Within r²SCAN, KAgCuF6 [C2/c] is found to have a cell volume per atom of 15 Å³ per atom. Cs3Mo2F9 [R3m] was studied in r²SCAN, where its cell volume per atom equals 19 Å³ per atom. Within r²SCAN, defect chalcopyrite CdAl₂S₄ [I-4] is found to have a formation enthalpy of -1.2 eV/atom. KCoCl₃ [R-3c] was studied in r2SCAN+U, where its calculated Eg^dir equals 3.27 eV. UOI [P4/nmm] (compare: mixture) was studied in RPBE against the same mixture, where its E_RPBE(compound) − E_RPBE(competing-phase mixture) equals 2 meV atom⁻¹. NaMo₃Se₃ [P6₃/m] was studied in derived from a Pourbaix diagram (r2SCAN, with tabulated energies of ions and oxides), where its maximum Pourbaix decomposition energy per Mo atom at pH 0 from −0.2 to 0.2 V equals 1.19 eV. FeAuF₆ [Fm-3m] (transition: Curie) was studied in PBE+U linear response, mean field, where its mean-field Curie temperature from linear-response theory equals 906 K. KLuMg₂Pb₂ [P4/nmm] was studied in r²SCAN, where its net spin moment equals 0.0 μB/atom.